First-principles data

PBEsol run on Ba2SrAs2 (P-3m1, trigonal), +1.5% biaxial strain in the (0001) plane finished: calculated band gap = 0.21 eV
r2SCAN+D3(BJ) run on Ga3ScO6 (R-3, rhombohedral) finished: volume = 10.4 Å³ per atom
MS-B86bl run on Zr2Co3Al (R-3m, rhombohedral) finished: density of states within about 0.2 eV of the Fermi level = 0.790 states/eV per atom
SevenNet-0+D3(BJ) (machine-learned potential) run on SrLa2S2F4 (I4/mmm, tetragonal) finished: energy of formation = -3.49 eV per atom
TM run on Mg2Cd2STe3 (Cm) finished: energy of formation = -0.67 eV per atom
PET-OMAD-S (machine-learned potential) run on Cu2HgTiSe2Te2 (Fmm2) finished: lowest optical phonon at the zone centre (negative if imaginary) = 27.74 cm⁻¹
HSE06 run on zinc-blende aluminium phosphide, +3.6% uniaxial strain along [111] finished: calculated smallest direct gap = 3.683 eV [expt.: unstrained AlP (F-43m): smallest direct gap = 3.62 eV (experimental value from Madelung's handbook)]
LDA run on ScGe2SbSeS4 (Cm) (remark: doubtful: it includes the strain energy of another functional's geometry) finished: energy of formation = -0.72 eV per atom
PBEsol run on Pb2Ge3S2Se3 (R3m, rhombohedral), at 0.5 GPa finished: lattice constant a = 3.986 Å, lattice constant c = 49.92 Å, density = 6.768 g/cm³, mean distance to the nearest neighbour = 2.770 Å, mean distance from the Pb site to its 6 nearest neighbours = 2.987 Å
HSE06 run on Be4S3O (Amm2, orthorhombic) finished: density = 2.415 g/cm³, mean distance to the nearest neighbour = 1.884 Å, lattice constant a = 3.271 Å, lattice constant b = 8.103 Å, lattice constant c = 7.692 Å, mean distance from O to its 4 nearest neighbours = 1.774 Å
mBEEF run on MoHgInF6 (P312, trigonal) finished: hole mass (harmonic mean over directions) = 2.667 m_e, largest spin moment on one atom = 0.886 μB
SOGGA run on cerium oxyselenide (Ce2O2Se) (P-3m1, trigonal) finished: net moment = 0.40 μB per atom
PBEsol run on Sn2Ge5C (Cmm2, orthorhombic), +1.6% biaxial strain in the (100) plane finished: lowest optical phonon at the zone centre (negative if imaginary) = 55.77 cm⁻¹
optB88-vdW run on ZrVW (Imma) finished: density of states within about 0.2 eV of the Fermi level = 1.182 states/eV per atom
PET-OMat-S (machine-learned potential) run on Nb6Cu3Ag (Amm2), -2.25% biaxial strain in the (010) plane, other dimensions held (remark: without LO-TO splitting) finished: top optical phonon = 256 cm⁻¹
AM05 run on Y3Ga (Pm-3m, cubic) finished: volume = 25.5 Å³ per atom